Computed values

crystal	space group	case	functional	volume [Å³/atom]	lab value
B20 NiSi	-	uniaxial [111] strain of -1.2%	PET-OMat-S (machine-learned potential)	11.4	unstrained NiSi (Pnma): volume 12.10 Å³/atom (diffraction)
YScInGaN4	#6	-	DFT (PBEsol)	14.7	-
Be4Se3O	#215	uniaxial [110] strain of -2%	PET-OMat-S (machine-learned potential)	14.2	-
β-Y2Si2O7	C2/m	-	BEEF-vdW	13.4	volume 12.91 Å³/atom (100 K, diffraction)